Computed values

Compound & Space group & System & Theory & Remark & Result & expt. \\
\hline
Te2Se & C2 & (100) surface, 7.2 Å film & GGA-PBEsol & - & CBM depth below vacuum 4.06 eV & - \\
CaPd$_2$As$_2$(1 0 0) slab & I4/mmm & thickness t = 6.4 Å & GGA-PBEsol & doubtful & work function 4.07 eV & - \\
AlBNP & P3m1 & (11-20) surface, 9.5 Å film & HSE06@PBE & - & calculated band gap 2.41 eV & - \\
HfTa2C3 & I4/mmm & (001) surface, 13.5 Å film & rev-vdW-DF2 & - & electronic density of states near the Fermi level (within about 0.2 eV) 0.324 states/eV per atom & - \\
GaAl$_2$Sb$_3$ & P3m1 & Si substituting for Sb (next to 1 Al and 3 Ga), 1 of 12 replaced & r²SCAN & - & calculated max. energy gap near E$_F$ 0.962 eV; calculated energy gap between occupied and unoccupied states 0.000 eV & - \\
Ba$_4$GeBr$_4$ & P-43m & - & GGA-PBEsol & - & a 7.430 Å & - \\
ordered Mg$_{0.5}$Zn$_{0.5}$Ag$_3$ & P4/mmm & - & DFT-LDA & - & electronic density of states near the Fermi level (within about 0.4 eV) 0.280 states/eV per atom & - \\
TiNbO4 & Cmmm & (100) surface, 13.2 Å film & PET-OMat-S (machine-learned potential) & - & surface energy γ 0.50 J/m^2 & - \\
TiSnO$_4$(1 0 0) slab & I-4m2 & thickness t = 7.6 Å & HSE03 & - & calculated band gap 4.17 eV & - \\
CdZrCSe & P3m1 & (11-20) surface, 8.0 Å film & PBE0@PBE & - & calculated band gap 2.17 eV & - \\
VSnO4 & Cmmm & (100) surface, 9.7 Å film & PW91 & doubtful: it includes the strain energy of another functional's geometry & surface energy γ 1.09 J/m^2 & - \\
CdGa$_2$S$_4$ & C2 & - & GGA-PBEsol & - & average volume per atom 22.1 A^3/atom & CdGa2S4 (I-4): volume 22.37 Å³/atom (diffraction) \\
Hf2AlTiC4 & Pmmm & neutral Hf vacancy, 32-atom cell & PBEsol+SOC & - & electronic density of states near the Fermi level (within about 0.4 eV) 0.339 states/eV per atom & - \\
InGaSe2 & P63mc & - & DFT-LDA & - & average volume per atom 25.6 A^3/atom & - \\
TiGe$_2$O$_6$(0 0 1) slab & C2 & thickness t = 11.6 Å & r²SCAN & doubtful: the cells may differ in a second way, such as a distortion that only some of them made, so their differences needn't come from the stated change & ionization energy 8.75 eV & - \\
WMoGe2Si2 & Amm2 & (010) surface, 9.3 Å film & GGA-PBE & - & surface energy γ 1.87 J/m^2 & - \\